DFT results

CsGeI3 [R3m] was studied in PBEsol+D3 (remark: doubtful: this method may have relaxed the cell to another structure than the given one), where its bulk modulus K equals 24 GPa.

ordered Ga0.75Al0.25P [P3m1] (+2% uniaxial deformation along [0001]) was studied in rSCAN, where its electron effective mass equals 0.30 m_0.

Within PET-OMAD-S (machine-learned potential), marcasite-type RuP2 [Pnnm] is found to have a polycrystalline shear modulus in the Voigt-Reuss-Hill approximation of 115.6 GPa, a Hill Young's modulus E_H of 286.1 GPa, a Poisson's ratio ν_H in the Hill approximation of 0.237, a v_L (polycrystal) of 7.290 km/s, a transverse wave speed c_T in a polycrystalline solid of 4.279 km/s and an elastic Debye temperature θ_D of 582.0 K.

BAl2Sb3 [I-4m2] was studied in DFT (LDA), where its calculated bandgap energy equals 0.15 eV.

As measured, unstrained SiO2 (P63/mmc) has a volume of 15.23 Å³/atom (diffraction). Within non-SCC DFTB (tight binding), β-tridymite SiO2 [P63/mmc] (-1.2% uniaxial strain along [11-20]) is found to have a V/N of 16.2 Å3/atom.

Within DFT-PBEsol, BeZn3S4 [P3m1] (remark: without LO-TO splitting) is found to have a highest optical phonon frequency at Γ of 581 cm⁻¹.

PdSn4 [Ccce] was studied in rev-vdW-DF2, where its near-Fermi-level density of states (DOS, window half-width ≈ 0.2 eV) equals 0.332 states/eV per atom.

Within SevenNet-l3i5 (machine-learned potential), NiCoCu4Al6 [P2/m] is found to have a V/N of 13.3 Å3/atom.